DFT results

With PET-MAD-S 1.6 (machine-learned potential), we obtain for Au2GaMg2 in Fdd2 an average volume per atom of 18.6 Å³/atom.
Calculations on Ag2HfCl6 in R-3 with PET-MAD-S 1.6+D3(BJ) (machine-learned potential) yield an average volume per atom of 24.3 Å³/atom.
Calculations on Se in R-3m (at 4 gigapascals) with BLYP+D3(BJ) yield an average volume per atom of 23.8 Å³/atom. Experiment gives Se (P21/c) at ambient pressure a volume of 28.47 Å³/atom (173 K, diffraction).
Calculations on BeCd6S3Te4 in R3m (at 2 gigapascals) with PBEsol yield an average volume per atom of 27.2 Å³/atom.